First-principles data

At the DFT (r2SCAN) level, vacancy-ordered double perovskite Rb₂SnCl₆ (+3% axial strain along [110] at fixed cross-section) (remark: without LO-TO splitting) shows a highest optical phonon frequency at Γ of 305 1/cm. Experimentally, unstrained Rb2SnCl6 (Fm-3m) has a highest zone-centre phonon of 318.2 cm⁻¹ (single crystal, 295 K, Raman).
At the GFN1-xTB (tight binding) level, SiC₇ (P4̄3m, cubic) (+2.4% equibiaxial strain in (001), other strain components zero) (remark: without LO-TO splitting) shows a highest optical phonon frequency at Γ of 1165 1/cm.